DFT results

Crystal & Symmetry & System & Theory & Remark & Result & measured \\
\hline
CuCrO2 & R-3m & - & r²SCAN+U & - & enthalpy of formation -1.75 eV atom⁻¹ & formation enthalpy -670.8 kJ/mol (delafossite 3R, powder, 298 K, third-law analysis of literature emf data with measured heat capacity) \\
Pm$_{6}$HgSe$_{4}$ & Cmcm, orthorhombic & - & r²SCAN+rVV10 & 4f moments left out; the magnetic order is undecided & net magnetization 0.07 μ_B/atom & - \\
BZT (Ba$_{3}$ZnTa$_{2}$O$_{9}$) & - & - & HSE & - & theoretical electronic band gap 5.03 eV & - \\
AcIr$_{2}$In$_{2}$ & I4/mmm, tetragonal & - & r²SCAN+rVV10, with independent particles & - & Im(ñ) of the film at 193 nm 1.92; n$_{film}$(193 nm) 1.77 & - \\
Cu$_{2}$SiTe$_{3}$ & Cc, monoclinic & - & Meep, on r²SCAN+rVV10 with the gap of HSE06 & - & metalens zone efficiency at 532 nm 10.1 % & - \\
Sn$_{4}$SbTe$_{3}$ & R$\bar{3}$m, rhombohedral & spin-orbit: if heavy & the Boltzmann equation for a metal (on r²SCAN's electron-phonon coupling, with PBEsol's spin-orbit correction) & - & phonon-limited electrical resistivity at 300 K 59.78 μΩ·cm; electrical resistivity due to phonon scattering at 300 K in the direction of highest conductivity (r²SCAN plus any spin-orbit coupling correction) 58.63 μΩ·cm; resistivity anisotropy ρ$_{max}$/ρ$_{min}$ (r2SCAN, with any spin-orbit correction) 1.03; electron mean free path λ at 300 K (r2SCAN, with any SOC correction) 4.6 nm; Drude relaxation time at 300 K (r2SCAN, with any spin-orbit correction) 5.2 fs; ρ(300 K) for 8 nm × 8 nm wire (r2SCAN, SOC-corrected where applicable) 89.8 μΩ·cm & - \\
W$_{2}$P$_{3}$ & C2/m, monoclinic & - & r²SCAN & - & net magnetization 0.00 μ_B/atom & - \\
Na3GeTe3 & P21/c & - & r²SCANh & - & net magnetization 0.00 μ_B/atom & - \\